Simulation summary

## tetragonal Al4P2AsSb in I-42m, No. 121
r2SCAN+rVV10 results
theoretical smallest direct gap: 1.374 eV

## cubic PbCaF6 in Fm-3m, No. 225, at 4 GPa
LDA results
theoretical smallest direct gap: 3.965 eV

## monoclinic CdCa4SrS6 in C2/m, No. 12
HSE results
theoretical smallest direct gap: 3.699 eV

## Zn2SnSiO6 in R3, +3.6% biaxial strain in the (11-20) plane
N12-SX results
theoretical smallest direct gap: 3.628 eV

## tetragonal AlSc2N3 in I4/mmm, No. 139
LDA results
theoretical smallest direct gap: 0.305 eV

## orthorhombic WO2Cl2 in Pmc2_1, No. 26, -3% biaxial strain in the (100) plane
HSE results
theoretical smallest direct gap: 2.594 eV
experiment: unstrained WO2Cl2 (Cc): band gap = 2.8 eV (UV-vis diffuse reflectance)

## 10H-SiC in P3m1
HSE results
theoretical smallest direct gap: 4.123 eV
experiment: SiC (3C, F-43m): smallest direct gap = 6.0 eV (298 K)

## tetragonal ZrGeO4 in I4_1md, No. 109, on the lattice of ZrPbO4
r²SCAN results
theoretical smallest direct gap: 1.439 eV

## tetragonal Sc2AgLiTe4 in I-4, No. 82
PBE0 results
theoretical smallest direct gap: 3.353 eV

## trigonal LiI in P-3m1, No. 164, -1% uniaxial strain along [1-100]
DD-r2SCANH results
theoretical smallest direct gap: 6.703 eV
experiment: unstrained LiI (NaCl structure, Fm-3m): band gap = 6.1 eV

## hexagonal YSF in P-6m2, No. 187
HSE results
theoretical smallest direct gap: 2.801 eV

## monoclinic In3Sc2YSe6 in C2/m, No. 12
B1WC results
theoretical smallest direct gap: 1.467 eV

## monoclinic Sn3ZrS6Se2 in C2/m, No. 12
rev-vdW-DF2 results
remark: doubtful: the gap is so narrow that the bands may be crossed or inverted
theoretical smallest direct gap: 0.122 eV

## rhombohedral PbKSeI in R3m, No. 160
PBE0 results
theoretical smallest direct gap: 3.684 eV

## cubic TaCu3Se4 in P-43m, No. 215
HSE results
theoretical smallest direct gap: 1.770 eV

## tetragonal Hg2Cd2MgSe5 in I-4m2, No. 119, -3.6% uniaxial strain along [110]
TASK results
theoretical smallest direct gap: 0.991 eV

## BaCuBSe3 in C2/m, at 4 GPa
MS1 results
theoretical smallest direct gap: 0.894 eV

## tetragonal CuKC2 in P4/mmm, No. 123
HISS+SOC results
theoretical smallest direct gap: 3.532 eV
direction-averaged hole mass mh (harmonic mean): 1.018 m_0
GH: 16.66 GPa
modulus of elasticity (Hill average): 42.87 GPa
elastic modulus C11: 31.20 GPa
elastic modulus C12: 13.26 GPa

## alpha-As2Te3 in C2/m, +2% biaxial strain in the (001) plane
HSE06+D3 results
theoretical smallest direct gap: 0.785 eV
strain energy per atom: 3.826 meV per atom
direction-averaged in-plane stress σip (positive for tension): 1.049 GPa
experiment: unstrained As2Te3 (C2/m): band gap = 1.0 eV (298 K)

## orthorhombic ZnMg4S2Se3 in Imm2, No. 44, -1.5% biaxial strain in the (001) plane
HSE results
theoretical smallest direct gap: 3.603 eV

## tetragonal InSc2N3 in I4/mmm, No. 139
revPBE0 results
theoretical smallest direct gap: 2.401 eV

## FrRbAg2Te2 in P-3m1
GGA-PBEsol results
theoretical smallest direct gap: 0.380 eV

## Ga3Al2P2Sb3 in R3m
GGA-PBEsol results
theoretical smallest direct gap: 0.211 eV

## Ge3Si6C in Cm, +3% uniaxial strain along [001], other dimensions held
GFN1-xTB (tight binding) results
theoretical smallest direct gap: 0.563 eV

## rhombohedral AuCsF6 in R-3m, No. 166
CAM-B3LYP results
theoretical smallest direct gap: 8.088 eV

## KGaTe2 in I-42d
HSE results
theoretical smallest direct gap: 2.182 eV

## rhombohedral CsO3Br in R3m, No. 160
LDA results
theoretical smallest direct gap: 3.147 eV

## Pb2Cd2S3Se in R-3m
HSE results
theoretical smallest direct gap: 1.409 eV

## MgHgO2 in R-3m, +2% uniaxial strain along [1-100], other dimensions held
r²SCAN results
theoretical smallest direct gap: 2.736 eV

## tetragonal GaInLi2Se4 in I-4, No. 82, +1% uniaxial strain along [001]
DD-r2SCANH results
theoretical smallest direct gap: 3.425 eV

## trigonal RhCsKRbH6 in P3m1, No. 156
rev-vdW-DF2 results
theoretical smallest direct gap: 1.147 eV

## monoclinic Mo2HfO8 in C2/c, No. 15, -1% biaxial strain in the (001) plane
r2SCAN+rVV10 results
theoretical smallest direct gap: 3.394 eV